First-principles data

formula & space group & method & remark & result & experiment \\
\hline
Tl₂FeVS₄ & P4₂22 & HSE06 & - & largest atomic moment 3.45 μB; magnetisation 0.00 T; lead of parallel spins over the best other order -2 meV per magnetic atom & - \\
SrO & Imm2 & r2SCAN & the magnetic order is undecided & largest atomic moment 0.16 μB; magnetisation 0.00 T; size of the spin polarisation at Fermi level 70 %; lead of parallel spins over the best other order 0.0 meV per magnetic atom & - \\
Ruddlesden–Popper Sr₂FeO₃F & - & PBE & - & largest atomic moment 3.32 μB; magnetisation 0.00 T; lead of parallel spins over the best other order -270 meV per magnetic atom & - \\
SrCo₂As₂ & I4/mmm & r2SCAN & - & largest atomic moment 1.08 μB; magnetisation 0.00 T; size of the spin polarisation at Fermi level 0.0 %; lead of parallel spins over the best other order -5 meV per magnetic atom & - \\
Na₁₁Mn₈(PO₄)P₈ & C2 & r2SCAN & - & largest atomic moment 3.74 μB; magnetisation 0.00 T & - \\
TlCr3O8 & C2/m & r2SCAN+U & - & largest atomic moment 2.30 μB; magnetisation 0.00 T; lead of parallel spins over the best other order -6 meV per magnetic atom & - \\
LiMnF3 & R3 & r2SCAN & - & largest atomic moment 4.20 μB; magnetisation 0.52 T; lead of parallel spins over the best other order -12.3 meV per magnetic atom & - \\
RbNi₂O₄ & R3̄m & r2SCAN+U & - & largest atomic moment 1.65 μB; magnetisation 0.00 T; lead of parallel spins over the best other order -2 meV per magnetic atom & - \\
NiCo3FeSe5 & C2 & r2SCAN & the magnetic order is undecided & largest atomic moment 3.37 μB; magnetisation 0.00 T; size of the spin polarisation at Fermi level 0.0 %; lead of parallel spins over the best other order -98.6 meV per magnetic atom & - \\
RbAgMnF₆ & F4̄3m & r2SCAN+U & - & largest atomic moment 2.63 μB; magnetisation 0.00 T; lead of parallel spins over the best other order -3 meV per magnetic atom & - \\
Gd₃Au₄Ge₄ & Immm & r2SCAN & - & largest atomic moment 7.13 μB; magnetisation 0.38 T; size of the spin polarisation at Fermi level 7 %; lead of parallel spins over the best other order 0.0 meV per magnetic atom & - \\
NiCr₂O₄ & I4₁md & r2SCAN & - & largest atomic moment 2.39 μB; magnetisation 0.65 T; lead of parallel spins over the best other order -87 meV per magnetic atom & NiCr2O4 (Fddd): ordered moment 1.83 μB (for Ni, 2 K, neutron powder diffraction); NiCr2O4 (spinel, Fd-3m): saturation moment per atom 0.0471 μB \\